Calculated properties

Compound & Symmetry & Case & observed & Theory & Result \\
\hline
Al2Mo & P4/mmm & -1.5% biaxial strain in the (001) plane & - & PBE & unit-cell parameter a 4.495 Å; c-axis lattice parameter 2.783 Å; ρ 4.427 g/cc; mean distance to the closest neighbouring atom 2.643 Å; distance from molybdenum to the closest atom in its first coordination shell 2.643 Å; first-shell Mo bond distance (max.) 2.783 Å \\
Mo3WTa4N8 & C2/m & +0.75% biaxial strain in the (010) plane & - & r2SCAN & unit-cell parameter a 11.66 Å; cell parameter along the b axis 5.803 Å; c-axis lattice parameter 4.969 Å; ρ 12.91 g/cc; mean distance to the closest neighbouring atom 2.201 Å; distance from molybdenum to the closest atom in its first coordination shell 2.211 Å \\
SnSeS & P1 & +1% biaxial strain in the (001) plane & - & PBE+D3(BJ) & unit-cell parameter a 6.564 Å; cell parameter along the b axis 6.565 Å; c-axis lattice parameter 6.969 Å; ρ 5.232 g/cc; mean distance to the closest neighbouring atom 2.635 Å; distance from selenium to the closest atom in its first coordination shell 2.708 Å \\
ScGa2Al3N6 & Cm & - & - & PBEsol & unit-cell parameter a 11.61 Å; cell parameter along the b axis 3.198 Å; c-axis lattice parameter 7.571 Å; ρ 4.259 g/cc; mean distance to the closest neighbouring atom 1.913 Å; angle between the a and c axes of the conventional cell 104.2 deg \\
PBr3 (phosphorus tribromide) & P6_3 & -0.5% biaxial strain in the (0001) plane & unstrained PBr3 (Pnma): density = 3.47 g/cm³ (from unit cell) & r2SCAN+D3(BJ) & unit-cell parameter a 6.615 Å; c-axis lattice parameter 7.018 Å; ρ 3.380 g/cc; mean distance to the closest neighbouring atom 2.237 Å; distance from bromine to the closest atom in its first coordination shell 2.237 Å; first-shell Br bond distance (max.) 2.237 Å \\
ordered Sc0.6Al0.4N & R-3m & -1.2% biaxial strain in the (0001) plane & - & PBEsol & unit-cell parameter a 3.022 Å; c-axis lattice parameter 37.28 Å; ρ 4.375 g/cc; mean distance to the closest neighbouring atom 2.122 Å; distance from scandium to the closest atom in its first coordination shell 2.184 Å; first-shell Sc bond distance (max.) 2.187 Å \\
Co6WNb & P-6m2 & spins ferromagnetic & - & PBE & unit-cell parameter a 5.130 Å; c-axis lattice parameter 4.120 Å; ρ 11.15 g/cc; mean distance to the closest neighbouring atom 2.489 Å \\
NbSi7C8 & P3m1 & - & - & LDA & unit-cell parameter a 3.086 Å; c-axis lattice parameter 20.58 Å; ρ 3.772 g/cc; mean distance to the closest neighbouring atom 1.891 Å \\
VTaSe5 & I4mm & at 4 GPa & - & PBEsol & unit-cell parameter a 6.585 Å; c-axis lattice parameter 10.61 Å; ρ 4.526 g/cc; mean distance to the closest neighbouring atom 2.276 Å; distance from vanadium to the closest atom in its first coordination shell 2.201 Å; first-shell V bond distance (max.) 2.307 Å \\
ordered Hf0.75Zr0.25Se2 & C2/m & C2/m order & - & r2SCAN+D3(BJ) & unit-cell parameter a 12.38 Å; cell parameter along the b axis 7.519 Å; c-axis lattice parameter 6.498 Å; ρ 6.911 g/cc; mean distance to the closest neighbouring atom 2.664 Å \\
Pt4GeSi3 & Cmc21 & - & - & PBEsol & unit-cell parameter a 7.265 Å; cell parameter along the b axis 11.97 Å; c-axis lattice parameter 5.620 Å; ρ 12.73 g/cc; mean distance to the closest neighbouring atom 2.436 Å \\
Co5Ho2B4 & C2/m & - & - & PBE & unit-cell parameter a 9.738 Å; cell parameter along the b axis 5.008 Å; c-axis lattice parameter 6.738 Å; angle between the a and c axes of the conventional cell 129.0 deg \\
ordered Mg0.5Cd0.5Cl2 & - & atomically thin sheet, +2% uniaxial strain in its plane, at right angles to a shortest lattice vector & - & PBEsol & unit-cell parameter a 3.681 Å; cell parameter along the b axis 6.572 Å; mean distance to the closest neighbouring atom 2.536 Å; thickness t measured between outermost atomic centres 2.823 Å; distance from chlorine to the closest atom in its first coordination shell 2.516 Å; first-shell Cl bond distance (max.) 2.650 Å \\
MoSnS4 & Cm & -1.5% biaxial strain in the (100) plane & - & PBE+D3(BJ) & unit-cell parameter a 11.58 Å; cell parameter along the b axis 3.304 Å; c-axis lattice parameter 6.147 Å; ρ 4.922 g/cc; mean distance to the closest neighbouring atom 2.437 Å; distance from sulfur to the closest atom in its first coordination shell 2.386 Å \\
BeCe2As2Te & P-6m2 & at 3 GPa & - & PBEsol & unit-cell parameter a 4.351 Å; c-axis lattice parameter 10.57 Å; ρ 5.427 g/cc; mean distance to the closest neighbouring atom 2.491 Å; distance from beryllium to the closest atom in its first coordination shell 2.038 Å; first-shell Be bond distance (max.) 2.038 Å \\
ordered WS0.25Se1.75 & P3m1 & -3% uniaxial strain along [11-20] & - & PBE+D3(BJ) & unit-cell parameter a 3.252 Å; c-axis lattice parameter 25.54 Å; ρ 9.546 g/cc; mean distance to the closest neighbouring atom 2.501 Å; distance from selenium to the closest atom in its first coordination shell 2.519 Å; first-shell Se bond distance (max.) 2.548 Å \\
LiTi3S6 & P-3m1 & +3% biaxial strain in the (0001) plane & - & PBE+D3(BJ) & unit-cell parameter a 3.467 Å; c-axis lattice parameter 16.95 Å; ρ 3.227 g/cc; mean distance to the closest neighbouring atom 2.448 Å; distance from lithium to the closest atom in its first coordination shell 2.531 Å; first-shell Li bond distance (max.) 2.531 Å \\
CuLi4AsF3 & P6/mmm & at 3 GPa & - & PBEsol & unit-cell parameter a 5.023 Å; c-axis lattice parameter 4.867 Å; ρ 3.486 g/cc; mean distance to the closest neighbouring atom 1.965 Å; distance from arsenic to the closest atom in its first coordination shell 2.434 Å; first-shell As bond distance (max.) 2.434 Å \\
argutite (germanium dioxide) & - & at 10 GPa & GeO2 (argutite (tetragonal), P42/mnm) at ambient pressure: a = 4.395, c = 2.852 Å; GeO2 (tetragonal, P42/mnm) at ambient pressure: density = 6.3 g/cm³ & PBEsol & unit-cell parameter a 4.354 Å; c-axis lattice parameter 2.867 Å; ρ 6.394 g/cc; mean distance to the closest neighbouring atom 1.870 Å; distance from germanium to the closest atom in its first coordination shell 1.870 Å; first-shell Ge bond distance (max.) 1.878 Å \\
Cu2KRbO4 & Amm2 & +0.8% biaxial strain in the (001) plane & - & PBEsol & unit-cell parameter a 5.471 Å; cell parameter along the b axis 4.714 Å; c-axis lattice parameter 11.53 Å; ρ 3.525 g/cc; mean distance to the closest neighbouring atom 2.047 Å; distance from rubidium to the closest atom in its first coordination shell 2.728 Å \\
GaAlInScO6 & R3 & -2.25% biaxial strain in the (0001) plane & - & PBEsol & unit-cell parameter a 5.008 Å; c-axis lattice parameter 14.19 Å; ρ 5.697 g/cc; mean distance to the closest neighbouring atom 1.930 Å; distance from gallium to the closest atom in its first coordination shell 1.935 Å; first-shell Ga bond distance (max.) 2.044 Å \\
stannite-type CZTSe & - & +1.6% biaxial strain in the (001) plane & unstrained Cu2ZnSnSe4 (stannite, I-42m): a = 5.688, c = 11.341 Å (300 K), density = 5.67 g/cm³ (298 K) & PBEsol & unit-cell parameter a 5.756 Å; c-axis lattice parameter 11.09 Å; ρ 5.666 g/cc; mean distance to the closest neighbouring atom 2.431 Å; distance from selenium to the closest atom in its first coordination shell 2.396 Å; first-shell Se bond distance (max.) 2.600 Å \\
Mn3Li2C2 & Pbam & - & - & PBE & unit-cell parameter a 5.445 Å; cell parameter along the b axis 8.735 Å; c-axis lattice parameter 2.677 Å \\
FeBaSi & P2_1/c & - & - & PBE & unit-cell parameter a 6.804 Å; cell parameter along the b axis 6.962 Å; c-axis lattice parameter 7.697 Å; angle between the a and c axes of the conventional cell 122.8 deg \\
FeHfGe2 & Immm & - & - & PBE & unit-cell parameter a 5.267 Å; cell parameter along the b axis 7.976 Å; c-axis lattice parameter 17.55 Å \\
ZrSe2 (zirconium diselenide) & P-3m1 & at 3 GPa & ZrSe2 (CdI2 type, P-3m1) at ambient pressure: a = 3.79, c = 6.18 Å; ZrSe2 (hexagonal, P-3m1) at ambient pressure: density = 5.48 g/cm³ & PBE+D3(BJ) & unit-cell parameter a 3.666 Å; c-axis lattice parameter 5.816 Å; ρ 6.113 g/cc; mean distance to the closest neighbouring atom 2.660 Å \\
GeSiCSn & R3m & - & - & r2SCAN+rVV10 & unit-cell parameter a 3.082 Å; c-axis lattice parameter 25.39 Å; ρ 5.520 g/cc; mean distance to the closest neighbouring atom 2.129 Å \\
NiPtCo & Imm2 & +1.5% uniaxial strain along [100] & - & PBEsol & unit-cell parameter a 2.661 Å; cell parameter along the b axis 3.544 Å; c-axis lattice parameter 7.750 Å; ρ 14.21 g/cc; mean distance to the closest neighbouring atom 2.531 Å; distance from nickel to the closest atom in its first coordination shell 2.527 Å \\
defect chalcopyrite cadmium gallium selenide & I-4 & - & a = 5.743, c = 10.756 Å (structure refinement), density = 5.32 g/cm³ (defect chalcopyrite) & PBE & unit-cell parameter a 5.869 Å; c-axis lattice parameter 10.98 Å; ρ 4.986 g/cc; mean distance to the closest neighbouring atom 2.489 Å; distance from cadmium to the closest atom in its first coordination shell 2.687 Å; first-shell Cd bond distance (max.) 2.687 Å \\
SnIn & Pm-3m & - & - & PBEsol & unit-cell parameter a 3.728 Å; ρ 7.484 g/cc; mean distance to the closest neighbouring atom 3.229 Å \\
tetragonal Ni2BaAs2 & I4/mmm & -1% uniaxial strain along [001] & unstrained Ni2BaAs2 (I4/mmm): a = 4.144, c = 11.633 Å (powder XRD) & PBE & unit-cell parameter a 4.172 Å; c-axis lattice parameter 11.74 Å; ρ 6.577 g/cc; mean distance to the closest neighbouring atom 2.587 Å; distance from arsenic to the closest atom in its first coordination shell 2.368 Å; first-shell As bond distance (max.) 2.368 Å \\
CuGaSi & P4/nmm & - & - & PBE & unit-cell parameter a 4.223 Å; c-axis lattice parameter 5.482 Å; ρ 5.483 g/cc; mean distance to the closest neighbouring atom 2.495 Å; distance from silicon to the closest atom in its first coordination shell 2.444 Å; first-shell Si bond distance (max.) 2.595 Å \\